HSE06+D3 run on ordered CuAlSe0.5S1.5 [Cmm2, No. 35] finished: energy of formation = -0.90 eV per atom
HSE run on 2H-tungsten diselenide [P63/mmc, No. 194] finished: calculated band gap = 1.50 eV [expt.: band gap = 1.2 eV (2H)]
r2SCAN+rVV10 run on HfNF [Fmmm, No. 69] finished: volume = 13.2 Å³ per atom
HSE run on KMgSb [P4/nmm, No. 129] finished: calculated band gap = 1.89 eV
PBE run on HfN/HfO2 (2.6 nm)/SiO2 (0.5 nm) with 2 C and 1 N in the oxygen plane, 2 Ga in the contact plane, and 3 C and 1 vacant site(s) in the second plane finished: threshold voltage = -0.0587 V, log10 of the gate leakage = -4.60 A/cm², effective work function = 4.15 eV, work of separation = 7.08 J/m²
HSE run on LiSrVS4 [I-4, No. 82] finished: calculated band gap = 1.65 eV
r²SCAN run on RaRh4Ge3 [P4/mmm, No. 123] finished: density = 9.06 g/cm³, energy above competing phases = 30 meV/atom, cohesive energy = 4.97 eV/atom, states at Fermi level = 0.34 per eV per atom
PBEsol run on AlN: AlN with 1 C added, and 1 Al and 2 N removed, in charge state +1, structure 61b918 finished: energy from the start = 0.50 eV
r²SCAN run on chalcopyrite BeSiN2 [I-42d] finished: electronic permittivity by r2SCAN = 4.29
r²SCAN run on LuCu2 [I4/mmm, No. 139] finished: net moment = 0.00 μB per atom
r²SCAN run on YTiRh [P4/nmm] finished: volume = 20.9 Å³ per atom
r2SCAN+rVV10 run on BaSbO2Cl [P4/nmm] finished: energy of formation = -2.22 eV per atom
r2SCAN (on a learned potential's structures, which DFT didn't relax again where its forces were small, with any size correction from that potential's own relaxations) run on Mg3(BO3)2 [Pnnm], ion: Cu, by: interstitial, directions: 1 finished: migration barrier for interstitial Cu = 1.27 eV
r2SCAN+rVV10 run on hexagonal zinc indium sulfide [P3m1, No. 156] finished: volume = 22.7 Å³ per atom [expt.: ZnIn2S4 (R3m): volume = 22.90 Å³/atom (diffraction)]
GGA-PBE run on K2Ta3Se6 [P-62m] finished: net moment = 0.00 μB per atom
HSE06 with PBE spin-orbit shift and PBE potential alignment run on In2PAs on −0.4%-strained AlGa3Sb4 (anion first) (remark: positive if it keeps its carrier in the second material) finished: valence band offset = 0.495 eV, conduction band offset = -0.714 eV
r²SCAN run on Y2Ta2O7Cl2 [C2/m, No. 12] finished: net moment = 0.00 μB per atom
r²SCAN run on CaHo2Ni2 [C2/m, No. 12] (remark: 4f moments left out) finished: net moment = 0.00 μB per atom
r2SCAN+rVV10 run on ZrVAs [I4/mmm, No. 139] finished: volume = 16.5 Å³ per atom
r²SCAN run on BaSr2SiO5 [I4/mcm, No. 140] finished: energy of formation = -3.22 eV per atom
HSE run on zinc silicate phase II finished: calculated least direct gap = 4.81 eV [expt.: Zn2SiO4 (willemite, R-3): band gap = 5.4 eV]
r2SCAN+rVV10 run on CsBaGaTe3 [Cmcm], (110) surface finished: surface energy = 0.29 J/m²
HSE (32% exact exchange) run on Sn impurity in Al23Ga25N48 strained by −1% finished: energy over the unstrained binaries = 27 meV per cation
r2SCAN+rVV10 run on KAcPb2 [Fm-3m, No. 225] finished: energy of formation = -0.38 eV per atom